Calculated properties

[rev-vdW-DF2] SnTaSe4 (space group No. 164): volume = 24 Å³/atom
[PET-MAD-S 1.6 (machine-learned potential)] NbWMn4 (space group P-3m1), +1% biaxial strain in the (0001) plane: volume = 13 Å³/atom
[r2SCAN+rVV10] boron nitride (space group No. 42): volume = 9 Å³/atom [experimental value: BN (F-43m): volume = 5.91 Å³/atom (diffraction)]
[r2SCAN meta-GGA] tantalum(III) nitride (space group No. 194): volume = 11 Å³/atom [experimental value: TaN (P6/mmm): volume = 11.31 Å³/atom (diffraction)]